Computed values

DFT-r2SCAN gives VRh (No. 221) an atomic volume of 13.9 Å^3/atom. In the lab, VRh (P4/mmm) shows a volume of 13.58 Å³/atom (diffraction).
DFT-r2SCAN gives Sr2RuZnO6 (I4/m) a N(E) within ~0.2 eV of EF of 0.410 states/eV per atom, a DOS spin polarization near EF of 100 % and a highest spin magnetic moment among all atomic sites of 1.208 μ_B.
DFT (LDA) gives FeRh₄ (No. 87) (remark: not the ground state) a N(E) within ~0.4 eV of EF of 1.378 states/eV per atom, a DOS spin polarization near EF of 4.91 % and a highest spin magnetic moment among all atomic sites of 2.601 μ_B.
MACE-MPA-0 (machine-learned potential) predicts that BaIr2Ni (R-3m) (remark: without LO-TO splitting) has an ω_max(Γ) of 190 cm^-1.
DFT (LDA) gives Cd₄LaY (No. 216) (cell parameters taken from Mg₄LaY) a N(E) within ~0.2 eV of EF of 0.950 states/eV per atom.
DFT-r2SCAN gives Ba₂Ca₂Au₄As₃P (No. 8) an atomic volume of 24.4 Å^3/atom.
vdW-DF2 gives chalcopyrite ZnGeP₂ (No. 122) (+1% (110) biaxial strain) an energy relative to the unstrained structure of 1.785 meV/atom and a mean in-plane stress σ∥ (positive = tensile) of 1.321 GPa.
BEEF-vdW predicts that YRh₃Al₂ (No. 191) has a lowest optical-branch frequency at the BZ center (negative for an imaginary mode) of 21.17 cm^-1.
DFT-PBEsol predicts that In₄GaAl₃Sb₈ (No. 115) (remark: without LO-TO splitting) has an ω_max(Γ) of 314 cm^-1.
DFT-PBEsol gives Na3VS2Se2 (Fmm2) (remark: doubtful) an average high-frequency dielectric constant of 7.251 and a long-wavelength refractive index n∞ averaged over polarisation directions of 2.693.
DFT-PBEsol predicts that MgAu₂Al (No. 8) has a polycrystalline Poisson's ratio ν (Hill average) of 0.359, an isotropic aggregate VP of 3.727 km s⁻¹, a polycrystalline shear wave velocity of 1.746 km s⁻¹ and a ΘD (elastic) of 228.7 K.
DFT-PBEsol gives Ba₂Cu₂ZnO₂Se₂ (No. 139) an enthalpy of formation of -1.44 eV atom⁻¹.
PET-MAD-S 1.6 (machine-learned potential) gives YSc₂InN₄ (No. 139) (+1% [110] uniaxial strain) an atomic volume of 12.7 Å^3/atom.
DFT-PBEsol predicts that Sr₄NiPtCu₂P₄ (No. 44) (remark: doubtful) has a N(E) within ~0.4 eV of EF of 0.329 states/eV per atom.
M06-SX gives Zn₂OCl₂ (No. 164) a calculated E_gap of 3.57 eV.
DFT-PBEsol predicts that Pd₃Ge (No. 221) has a N(E) within ~0.2 eV of EF of 0.295 states/eV per atom and an average Fermi velocity of 2.207 10⁵ m/s.
r2SCAN+rVV10 gives Pb₂SSe (No. 122) (remark: doubtful) a harmonic average of the effective mass of holes over crystal directions of 0.572 m₀.
DFT-HSE06 predicts that Al₅As₄Sb (No. 119) has an atomic volume of 24.1 Å^3/atom.
BEEF-vdW gives Nb₄Se₃S₅ (No. 8) a N(E) within ~0.4 eV of EF of 0.548 states/eV per atom and an energy of mixing ΔE_mix (reference states: NbSe₂ and NbS₂, both in space group P3̄m1) of -0.537 meV/atom.
DFT (LDA) predicts that ZrIn₃ (No. 139) (+2.4% (001) biaxial strain) (remark: without LO-TO splitting) has an ω_max(Γ) of 169 cm^-1.
DFT (LDA) predicts that GaIn₃As₄ (No. 10) has a N(E) within ~0.4 eV of EF of 0.441 states/eV per atom.
DFT-HSE06 gives CsCdAs (C2/m) a calculated E_gap of 1.21 eV.
SCAN gives NaMgIrH6 (F-43m) an enthalpy of formation of -0.49 eV atom⁻¹.
PET-OMat-S (machine-learned potential) predicts that Mo₂InGaO₈ (No. 44) has an atomic volume of 11.7 Å^3/atom.
DFT-HSE06 predicts that Y₃Pt₂Zn (No. 123) has an enthalpy of formation of -1.04 eV atom⁻¹.
r2SCAN+rVV10 gives CsCl-type RhIn a N(E) within ~0.2 eV of EF of 0.590 states/eV per atom and an average Fermi velocity of 4.121 10⁵ m/s.
DFT-r2SCAN gives Sr₂AuAs (No. 225) an enthalpy of formation of -1.11 eV atom⁻¹.
DFT-r2SCAN gives TiSnO₄ (No. 65) a maximum zone-centre vibrational frequency of the computational cell of 785.3 cm^-1.
PET-MAD-S 1.6 (machine-learned potential) gives La3ZnIn2 (P4/mmm) a Hill shear modulus of 13.43 GPa, a Young's modulus E in the Hill approximation of 36.37 GPa, an elastic stiffness constant C11 of 50.02 GPa, an elastic stiffness constant C12 of 30.81 GPa, an elastic stiffness constant C13 of 45.14 GPa and an elastic stiffness constant C33 of 59.84 GPa.
MACE-MPA-0 (machine-learned potential) predicts that SrAl₂PtPb (No. 107) has an atomic volume of 23.6 Å^3/atom.
DFT (LDA) gives Al (No. 166) an atomic volume of 15.6 Å^3/atom. In the lab, Al (Fm-3m) shows a volume of 16.60 Å³/atom (diffraction).
DFT-r2SCAN predicts that Rb₄AuCl₃ (No. 221) (remark: without LO-TO splitting) has an ω_max(Γ) of 115 cm^-1.